| compound | symmetry | system | method | remark | result | experimental value |
|---|---|---|---|---|---|---|
| orthorhombic ordered In$_{0.25}$Al$_{0.75}$Sb | No. 38 | at the lattice parameters of GaAl$_{3}$Sb$_{4}$ | GGA-PBEsol | - | min. optical phonon freq. at Γ (imag. as negative) 24.66 cm-1 | - |
| Co3Pd | C2/m | no spin | RPBE | - | density of states within about 0.2 eV of the Fermi energy 2.426 states/eV per atom; Fermi-surface average of v$_{F}$ 1.963 10⁵ m/s | - |
| tetragonal NiMnBa$_{2}$O$_{6}$ | No. 123 | uniaxially strained by -1% along [110] | GGA-PBE | - | mean lateral strain ε$_{lat}$ 0.358 % | - |
| trigonal PbGe$_{7}$ | No. 156 | uniaxially strained by +3.6% along [1$\bar{1}$00] | r²SCAN | - | density of states within about 0.2 eV of the Fermi energy 0.119 states/eV per atom | - |
| orthorhombic nickel monosilicide | No. 62 | under an applied pressure of 6 GPa | r²SCAN | - | atomic volume 11.5 Å³ per atom | NiSi (Pnma) at ambient pressure: volume 12.10 Å³/atom (diffraction) |
| rhombohedral Ga$_{2}$InAlO$_{6}$ | No. 146 | - | DFT-LDA | - | hole effective mass m$_{h}$* harmonically averaged over directions 1.629 m_e | - |
| orthorhombic B$_{4}$N$_{3}$P | No. 25 | - | DFT-LDA | - | ΔH$_{f}$ -0.65 eV atom⁻¹ | - |
| trigonal In$_{3}$P$_{2}$As | No. 156 | - | GW (G0W0@PBE) | - | calculated band-gap energy 0.66 eV | - |
| tetragonal Ga$_{3}$P$_{2}$As | No. 119 | - | GGA-PBE | - | atomic volume 21.8 Å³ per atom | - |
| orthorhombic Zn$_{2}$LiNa$_{3}$S$_{4}$ | No. 44 | - | SevenNet-0 (machine-learned potential) | - | atomic volume 20.1 Å³ per atom | - |
| orthorhombic ZnCaO$_{2}$ | No. 65 | - | HSE | - | calculated band-gap energy 3.27 eV | - |
| Zr2NbN3 | I4/mmm | +0.5% uniaxial strain along [001] | WC | - | density of states within about 0.2 eV of the Fermi energy 0.403 states/eV per atom | - |
| tetragonal AlTiY$_{2}$O$_{6}$ | No. 123 | - | GGA-PBE | - | atomic volume 11.0 Å³ per atom | - |
| ZrTaGe2 | Immm | - | GGA-PBE | - | ΔH$_{f}$ -0.33 eV atom⁻¹ | - |
| rhombohedral BeAu | No. 166 | - | PET-OMat-S (machine-learned potential) | - | atomic volume 13.7 Å³ per atom | BeAu (P213): volume 12.71 Å³/atom (diffraction) |
| trigonal Ge$_{2}$BiGaTe$_{5}$ | No. 156 | uniaxially strained by +3% along [1$\bar{1}$00] | r2SCAN+rVV10 | doubtful: the cells may differ in a second way, such as a distortion that only some of them made, so their differences needn't come from the stated change | nearest-neighbor distance averaged over all atoms 2.843 Å; minimum first-shell distance around Ga 2.727 Å; longest Ga–X distance (X = first-shell neighbor) 3.629 Å; mean lateral strain ε$_{lat}$ -0.735 % | - |
| LiF | Fm-3m | - | r²SCAN | - | cell parameter a 3.979 Å; mass per unit volume 2.735 g cm⁻³; nearest-neighbor distance averaged over all atoms 1.989 Å; minimum first-shell distance around F 1.989 Å; longest F–X distance (X = first-shell neighbor) 1.989 Å | a = 4.027 Å (NaCl structure, 299 K), density 2.639 g/cm³ (rock salt, X-ray) |
| tetragonal NbHfGe$_{2}$O$_{8}$ | No. 119 | - | r²SCAN | doubtful | density of states within about 0.4 eV of the Fermi energy 0.270 states/eV per atom | - |
| Na2CoMnO4 | P2/c | - | PBE+U | - | cell parameter a 5.647 Å; cell parameter along the b axis 6.116 Å; cell parameter along the c axis 5.197 Å; β angle of the conventional unit cell 108.1 ° | - |
| tetragonal GaMn$_{3}$ | - | - | GGA-PBEsol | - | density of states within about 0.2 eV of the Fermi energy 0.870 states/eV per atom; Fermi-surface average of v$_{F}$ 2.807 10⁵ m/s; spin polarisation of the electronic states near the Fermi level -49.27 %; largest local spin magnetic moment μ$_{spin}$ 2.490 Bohr magnetons | ordered moment 3 μB (powder, for Mn, neutron diffraction) |
| tetragonal NbZrO$_{4}$ | No. 123 | uniaxial [001] strain of +2.4%, laterally clamped | GGA-PBE | - | density of states within about 0.2 eV of the Fermi energy 0.784 states/eV per atom; E$_{strain}$ 9.023 meV per atom; uniaxial tensile stress (negative in compression) 11.05 GPa | - |
| klockmannite copper(II) selenide | - | P63/mmc symmetry prior to optimization | PBE+D3(BJ) | - | calculated band-gap energy 0.00 eV | - |
| berlinite aluminum phosphate | - | - | GGA-PBE | - | atomic volume 13.8 Å³ per atom | volume 12.89 Å³/atom (diffraction) |
| cubic ReMgSrBaO$_{6}$ | No. 216 | uniaxially strained by -1.5% along [001] | GGA-PBE | - | mass per unit volume 6.732 g cm⁻³; nearest-neighbor distance averaged over all atoms 2.133 Å; minimum first-shell distance around Mg 2.049 Å; longest Mg–X distance (X = first-shell neighbor) 2.108 Å; mean lateral strain ε$_{lat}$ 0.459 % | - |
| monoclinic PtMnLi$_{2}$O$_{4}$ | No. 13 | - | r²SCAN | - | net spin moment 0.00 μB per atom | - |
| monoclinic Pd$_{5}$Fe$_{4}$Mn | No. 10 | - | r2SCAN+rVV10 | - | calculated band-gap energy 0.00 eV | - |
| rhombohedral BiRuSc$_{2}$O$_{6}$ | No. 146 | - | optB88-vdW | - | density of states within about 0.2 eV of the Fermi energy 0.499 states/eV per atom; spin polarisation of the electronic states near the Fermi level -97.07 %; largest local spin magnetic moment μ$_{spin}$ 0.767 Bohr magnetons | - |
| tetragonal Zr$_{3}$Hf$_{4}$C$_{3}$N$_{4}$ | No. 107 | - | PET-MAD-S 1.6 (machine-learned potential) | - | atomic volume 12.2 Å³ per atom | - |
| cubic germanium nitride | No. 220 | - | GGA-PBE | - | ΔH$_{f}$ 0.03 eV atom⁻¹ | Ge3N4 (phase not stated): formation enthalpy -68.2 kJ/mol (298 K) |
| tetragonal CuNi$_{2}$Co | No. 99 | (001) plane strained biaxially by -1% | GGA-PBE | - | strain component in the direction normal to (001) 1.197 % | - |
| monoclinic AlGa$_{2}$ScO$_{6}$ | No. 8 | (001) plane strained biaxially by +4.5% | MACE-MPA-0 (machine-learned potential) | - | E$_{strain}$ 41.97 meV per atom; average in-plane stress (tensile positive) 12.70 GPa | - |
| rock salt tantalum carbide | - | - | MACE-MPA-0 (machine-learned potential) | - | Voigt–Reuss–Hill shear modulus 213.8 GPa; Young's modulus (Voigt–Reuss–Hill average) 541.2 GPa; C$_{11}$ 746.0 GPa; C$_{12}$ 204.4 GPa; C$_{44}$ 182.5 GPa | shear modulus 221 GPa, Young's modulus 537 GPa (room-temperature experiment of Brown et al. 1966), C11 595 GPa (B1, single crystal, ultrasonics), C12 150 GPa (B1, single crystal, neutron data), C44 153 GPa (B1, single crystal, ultrasonics) |